Calculated properties

When unstrained ZnS (2H, P63mc) is measured, the band gap is 3.91 eV (2 K, gap at Gamma). HSE gives wurtzite zinc monosulfide (+3% equibiaxial strain in (0001), other strain components zero) a calculated E_g^dir of 3.280 eV.

GGA-PBE predicts that rhombohedral AgRhO2 (R-3m, No. 166) (remark: doubtful: it relaxed to a cell whose proportions differ from the given one's by over 8%) has a mean atomic volume of 13 Å³ per atom.

DFT-LDA predicts that antiperovskite La3InN (Pm-3m, No. 221) has a density of states within about 0.2 eV of the Fermi energy of 0.510 states/eV per atom.

Experiment gives AlP (F-43m) a smallest direct gap of 3.62 eV (zincblende, 298 K). GGA-PBE gives zinc-blende AlP (F-43m) a calculated E_g^dir of 3.228 eV.

GGA-PBEsol predicts that cubic AlWMoNi (F-43m, No. 216) has an elastic stiffness constant C44 of 99.56 GPa, an orientationally averaged unscreened plasma frequency of 4.271 eV, a product of resistivity and electron mean free path, averaged over directions of 9.635 10⁻¹⁶ Ω m², a Poisson's ratio (Voigt–Reuss–Hill average) of 0.363, a longitudinal wave velocity of the polycrystalline aggregate of 5.406 km s⁻¹ and a speed of sound (shear waves, polycrystal) of 2.504 km s⁻¹.

PBE+D3 gives tetragonal InBN2 (P-4m2, No. 115) a mean atomic volume of 10 Å³ per atom.

MS2 predicts that half-Heusler titanium nickel stannide has a calculated E_g^dir of 1.293 eV.

CHGNet 0.3.0 (machine-learned potential) predicts that cubic dipotassium sodium aluminum hexafluoride (Fm-3m, No. 225) has a bulk elastic modulus of 42 GPa.

r²SCAN gives trigonal ScGaPAs (P3m1, No. 156) a calculated band gap of 1.3 eV.

PBE+D3(BJ) predicts that 3R-calcium disilicide has a density of states within about 0.2 eV of the Fermi energy of 0.234 states/eV per atom, a mean Fermi velocity ⟨v_F⟩ of 4.048 10⁵ m/s, an orientationally averaged unscreened plasma frequency of 2.337 eV, a basal-plane Drude plasma energy ħω_p of 2.009 eV, a Drude plasma energy ħω_p along the c axis of 2.882 eV and a product of resistivity and electron mean free path, averaged over directions of 42.63 10⁻¹⁶ Ω m².

GGA-PBEsol gives orthorhombic TiPt2 (Cmmm, No. 65) (remark: doubtful) a density of states within about 0.2 eV of the Fermi energy of 0.895 states/eV per atom and a largest on-site spin moment of 0.288 μ_B.

MACE-MPA-0 (machine-learned potential) predicts that cubic TiGa (Pm-3m, No. 221) has a mean atomic volume of 16 Å³ per atom.

GGA-PBEsol predicts that cubic thallium fluorosilicate (Fm-3m, No. 225) (at the lattice parameters of K2SiF6) has a direction-averaged hole mass m_h (harmonic mean) of 1.005 mₑ.

Measurements on InP (F-43m) find a volume of 25.03 Å³/atom (diffraction). GGA-PBE gives zinc-blende InP (F-43m) a mean atomic volume of 26 Å³ per atom.

Experimentally, Na (Im-3m) has an electron–phonon coupling constant of 0.16 (recommended thermodynamic lambda). r²SCAN predicts that cubic elemental sodium (Im-3m, No. 229) has an electron-phonon coupling parameter of 0.162 and an electronic mean free path ℓ at room temperature of 47.96 nm.

LAK gives rhombohedral potassium metaniobate (R3m, No. 160) an electron band mass of 1.14 mₑ.

GGA-PBEsol gives YPtSb (F-43m) (at 1.5 GPa) (remark: without LO-TO splitting) a highest phonon wavenumber at q = 0 (without LO–TO splitting) of 190 cm-1.

r²SCAN predicts that trigonal WMoCGe (P3m1, No. 156) has a basal-plane ρλ of 21.08 10⁻¹⁶ Ω m² and a c-axis resistivity–mean free path product of 10.78 10⁻¹⁶ Ω m².

DFT-LDA gives tetragonal CdAlInSe4 (I-4, No. 82) a bulk elastic modulus of 39 GPa.

Measurements on Si (Fd-3m) find a volume of 20.02 Å³/atom (298 K, diffraction). Tersoff (force field) gives hexagonal diamond Si (P63/mmc) a mean atomic volume of 20 Å³ per atom.

GGA-PBE gives orthorhombic ordered W0.5Mo0.5C (Imm2, No. 44) a mean atomic volume of 10 Å³ per atom.

As measured, TiAg (P4/mmm) has a volume of 17.17 Å³/atom (diffraction). EAM (force field) gives B11 TiAg a mean atomic volume of 18 Å³ per atom.

Experimentally, CsBr (Pm-3m) has a shear modulus of 8.9 GPa (polycrystal, 293 K, Hill average computed from single-crystal elastic constants). Experimentally, CsBr (cubic, Pm-3m) has a Young's modulus of 23 GPa (polycrystal, 293 K). GGA-PBEsol predicts that rock-salt caesium bromide has a modulus of rigidity (Hill average) of 5.75 GPa, a Young's modulus (Voigt–Reuss–Hill average) of 14.97 GPa, an elastic stiffness constant C11 of 30.14 GPa, an elastic stiffness constant C12 of 3.88 GPa, an elastic stiffness constant C44 of 3.05 GPa and a highest phonon frequency at q = 0 for the cell used in the calculation of 75.78 cm-1.

GGA-PBEsol gives BeZnS2 (P-4m2) a density ρ of 3.464 g/cm3, an average nearest-neighbour interatomic distance of 2.170 Å, a cell parameter a of 3.589 Å, a lattice parameter c of 5.156 Å and a mean distance between the beryllium site and the 4 closest atoms of 2.128 Å.

vdW-DF-cx predicts that MAX-phase Ti2CGe (under 3 GPa pressure) has a density of states within about 0.2 eV of the Fermi energy of 0.384 states/eV per atom.

GGA-PBE gives tetragonal LaNi2P2 (I4/mmm, No. 139) a density of states within about 0.2 eV of the Fermi energy of 0.367 states/eV per atom.

Measurements on ZrPtSi (Pnma) find a volume of 16.17 Å³/atom (295 K, diffraction). PET-OMAD-S (machine-learned potential) gives ZrPtSi (Pnma) a mean atomic volume of 16 Å³ per atom.

r²SCAN predicts that zinc-blende boron monoarsenide (under 12 GPa pressure) has a direction-averaged hole mass m_h (harmonic mean) of 0.220 mₑ.

PET-OMAD-S (machine-learned potential) predicts that cubic Li4Zn4As3P (P-43m, No. 215) has a mean atomic volume of 16 Å³ per atom.

PBE+D3(BJ) gives trigonal H2CdO2 (P-3m1, No. 164) (-2.4% equibiaxial strain in (0001), other strain components zero) a direction-averaged hole mass m_h (harmonic mean) of 1.115 mₑ, an E(ε) − E(0) of 6.362 meV per atom and an average in-plane stress (σ_xx + σ_yy)/2 (tensile > 0) of -4.236 GPa.

MACE-MPA-0 (machine-learned potential) gives trigonal TiAgGa2 (P3m1, No. 156) (remark: doubtful: the cell is unstable against strain in DFT) a modulus of rigidity (Hill average) of 16.14 GPa, a Young's modulus (Voigt–Reuss–Hill average) of 45.41 GPa, an elastic stiffness constant C11 of 107.3 GPa, an elastic stiffness constant C12 of 74.94 GPa, an elastic stiffness constant C13 of 57.44 GPa and an elastic stiffness constant C33 of 134.6 GPa.

GGA-PBEsol gives rutile platinic oxide (P42/mnm, No. 136) a mean atomic volume of 11 Å³ per atom.